NbCrN in P4/nmm, V substituting for Nb, 25% V; GGA-PBEsol; average DOS within approximately ±0.4 eV of the Fermi level 0.462 states/eV per atom
tetragonal scandium ruthenium phosphide ScRu₂P₂ in No. 139, neutral ruthenium vacancy, 25-atom cell; rev-vdW-DF2; average DOS within approximately ±0.4 eV of the Fermi level 0.432 states/eV per atom
orthorhombic indium tantalum oxide InTaO₄(100) in No. 65, 10.1 Å film; GGA-PBEsol; specific surface energy 2.34 J m-2
trigonal lithium titanium telluride LiTiTe₂(112̄0) in No. 164, 9.7 Å film; r²SCAN (remark: doubtful); EA 4.53 eV
hexagonal ErH₃O₃(0001) in No. 176, 3.5 Å film; GGA-PBEsol (remark: not the ground state); net magnetization 0.43 μ_B/atom
orthorhombic Ta₅Nb₆Pd intermetallic in No. 71, (001) slab, 13.7 Å film; GGA-PBEsol; average DOS within approximately ±0.2 eV of the Fermi level 1.074 states/eV per atom
tetragonal Mg₁₄InGa intermetallic in No. 123, neutral nitrogen interstitial, 64-atom cell, from the pure elements; SG4 (remark: doubtful: it includes the strain energy of another functional's geometry); defect formation energy -1.24 eV
rhombohedral Co₂Cu₂Al intermetallic in No. 166, (101̄1) slab, 6.6 Å film; HSE; theoretical band gap 0.00 eV
AgSO4 in P-1, neutral O interstitial, 36-atom cell, from the pure elements; GGA-PBEsol; defect formation energy 1.34 eV
Ir3Rh in I4/mmm, (100) surface, 7.6 Å film; HISS; average DOS within approximately ±0.2 eV of the Fermi level 1.103 states/eV per atom
BaMn2Sn2 in I4/mmm, neutral Ba vacancy, 25-atom cell; HSE; average DOS within approximately ±0.4 eV of the Fermi level 0.258 states/eV per atom; M_tot per cell 0.000 Bohr magnetons; largest local magnetic moment (spin contribution) 4.352 Bohr magnetons
FeIr5 in P4/mmm, Al substituting for Fe, 1 in 8; GGA-PBEsol; average DOS within approximately ±0.4 eV of the Fermi level 0.998 states/eV per atom; spin polarization near the Fermi level -2.33 %; M_tot per cell 2.57 Bohr magnetons; largest local magnetic moment (spin contribution) 2.195 Bohr magnetons
monoclinic cobalt nickel oxide Co₃Ni₂O₈(100) in No. 12, 13.3 Å film; vdW-DF; average DOS within approximately ±0.2 eV of the Fermi level 0.611 states/eV per atom; spin polarization near the Fermi level 15.08 %; largest local magnetic moment (spin contribution) 1.164 Bohr magnetons
tetragonal titanium tungsten phosphide Ti₂WP₂ in No. 127; WC; average DOS within approximately ±0.4 eV of the Fermi level 0.595 states/eV per atom
orthorhombic barium cobalt oxide BaCoO₃(100) in No. 63, 8.5 Å film; r²SCAN; theoretical band gap 0.00 eV
lithium copper oxide Li₅CuO₄, (100) surface slab, about 10 Å thick (on the ordered crystal's own axes), with Na for the outermost Li; HISS; theoretical direct band gap 2.671 eV
monoclinic MgGeO₃ in No. 11; r2SCAN+rVV10; theoretical direct band gap 4.120 eV [lab value: MgGeO3 (Pbca): optical gap 5.68 eV (polycrystal, 295 K, diffuse reflectance)]
tetragonal Ta₃W₂Ru intermetallic in No. 123, (101) slab, 12.1 Å film; GGA-PBEsol; work function φ 3.90 eV
hexagonal perovskite Ba₅Ta₄O₁₅, indium substitutional on tantalum (3-fold site), 1 in 4; r2SCAN+rVV10; M_tot per cell 2 Bohr magnetons; largest local magnetic moment (spin contribution) 0.643 Bohr magnetons
tetragonal HfPd₄Zn₅ intermetallic in No. 123, (110) slab, 6.5 Å film; HISS (remark: doubtful); average DOS within approximately ±0.2 eV of the Fermi level 0.297 states/eV per atom
tetragonal lead oxide Pb₃O₄ in No. 135; r²SCAN; unit-cell parameter a 8.902 Å; c 6.646 Å; crystallographic density D_x 8.646 g/cm3; mean NN distance 2.194 Å; average distance d_avg from Pb to the 3 nearest atoms 2.236 Å [lab value: a = 8.811, c = 6.563 Å, density 9.1 g/cm³ (minium, given as specific gravity)]
tetragonal TiCuGeSi in No. 129; BEEF-vdW (remark: doubtful: it includes the strain energy of another functional's geometry); E_f -0.34 eV per atom
hexagonal Sc₃RhIn₃Sn₂ intermetallic in No. 189, (101̄0) slab, 6.3 Å film; GGA-PBEsol; theoretical band gap 0.00 eV
rhombohedral Sc₂Hf₂Co₃ intermetallic in No. 166, (101̄1) slab, 11.2 Å film; r2SCAN+rVV10; specific surface energy 2.10 J m-2
Pb3CdSeTe3 in Cm; HISS; theoretical direct band gap 1.388 eV; hole eff. mass (directional harmonic avg.) 0.261 mₑ
tetragonal magnesium zirconium antimonide MgZrSb(001) in No. 139, 14.7 Å film; r²SCAN; specific surface energy 0.57 J m-2
trigonal Sn₂GeSi₉ in No. 156, neutral tin vacancy (next to 3 Ge and 1 Si), 48-atom cell; GGA-PBEsol; average DOS within approximately ±0.4 eV of the Fermi level 0.177 states/eV per atom
monoclinic CrPO₅ in No. 9; mBEEF; largest local magnetic moment (spin contribution) 1.130 Bohr magnetons
B6P5Sb in Cm, S substituting for P (site 4 of 5), 1 in 10; vdW-DF3-opt2 (remark: doubtful: it includes the strain energy of another functional's geometry); substitutional energy 1.45 eV
CaIr2Zn4 in I4/mmm, (101) surface, 12.3 Å film; r2SCAN+SOC; work function φ 4.80 eV
triclinic Hf₁₂TeS₃ in No. 1; r²SCAN; theoretical band gap 0.00 eV
tetragonal vanadium niobium oxide VNbO₄(001) in No. 88, 10.1 Å film; HSE; net magnetization 0.33 μ_B/atom